- Hf5Zr2C7 in I4/mmm: PET-OMAD-S (machine-learned potential) average volume per atom 12.4 Å^3/atom
- LiZnPO4 in I-4, +2% uniaxial strain along [001]: PET-OMat-S (machine-learned potential) average volume per atom 12.3 Å^3/atom [lab value: unstrained LiZnPO4 (Cc): volume = 12.02 Å³/atom (diffraction)]